Computed values

| Formula | Space group | System | Method | Remark | Result | measured |
|---|---|---|---|---|---|---|
| ScK2O6Cl | Fm-3m | - | PBEsol | - | bulk modulus 134 GPa | - |
| Mg6Ni3RhCo2 | Immm | - | vdW-DF-cx | - | density of states within about 0.4 eV of the Fermi level 0.892 states/eV per atom | - |
| SnKFI2 | P21/m | -1.5% (001) biaxial strain | GW (G₀W₀@r²SCAN) | - | theoretical smallest direct gap 4.133 eV | - |
| Ga2In5Sb7 | R3m | - | PET-OMAD-S (machine-learned potential) | - | bulk modulus 42 GPa | - |
| Mn3B4 | Immm | - | RPA@PBEsol | doubtful: it includes the strain energy of another functional's geometry | energy of formation -0.37 eV/atom | formation enthalpy = -236.4 kJ/mol (orthorhombic, 298 K) |
| BiZrSc | P4/nmm | - | HSE06 | - | bulk modulus 84 GPa | - |
| Cu2NiCo2La | Cccm | - | PBEsol | - | density of states within about 0.4 eV of the Fermi level 1.021 states/eV per atom; spin polarisation near the Fermi level -51.34 %; largest spin moment on one atom 1.159 μB; energy of mixing from LaNi3Cu2 and LaCo3Cu2 in the P6/mmm structure 27.04 meV/atom | - |
| Hf3N4 | Fd-3m | - | DD-r²SCANH | - | theoretical band gap 2.11 eV | Hf3N4 (cubic Th3P4 type, I-43d): band gap = 1.8 eV (nearly direct; spectroscopy combined with theory, soft X-ray spectroscopy) |
| ordered MgTe0.75S0.25 | P-43m | - | r²SCAN | - | volume 30.5 Å³/atom | - |
| Hg2MgSeTe2 | P3m1 | - | r²SCAN | - | lowest optical phonon at the zone centre (negative if imaginary) 19.88 cm⁻¹; mean lattice thermal conductivity at 300 K 0.990 W/(m K); lattice thermal conductivity across the c axis at 300 K 1.107 W/(m K); lattice thermal conductivity along the c axis at 300 K 0.755 W/(m K); mean lattice thermal conductivity at 300 K with a single isotope of each element 0.994 W/(m K) | - |
| In2TeS4 | C2/m | -1.5% (001) biaxial strain | HSE06+D3 | without LO-TO splitting | top optical phonon 362 cm-1 | - |
| CsClF6 | R-3m | - | HSE06 | - | energy of formation -1.10 eV/atom | - |
| Al6Cu2YLa | Amm2 | - | r²SCAN | - | lowest optical phonon at the zone centre (negative if imaginary) 101.7 cm⁻¹ | - |
| AlCdAsSe | R3m | -3% (0001) biaxial strain | r²SCAN | - | energy relative to the unstrained cell 18.60 meV/atom; mean in-plane stress, positive in tension -3.948 GPa | - |
| K2YBiSe4 | P2/m | - | r²SCAN | - | energy of formation -1.49 eV/atom | - |
| Bi4O7 | P-1 | +1.5% (100) biaxial strain | r²SCAN | - | volume 16.0 Å³/atom | unstrained Bi4O7 (P-1): volume = 15.47 Å³/atom (diffraction) |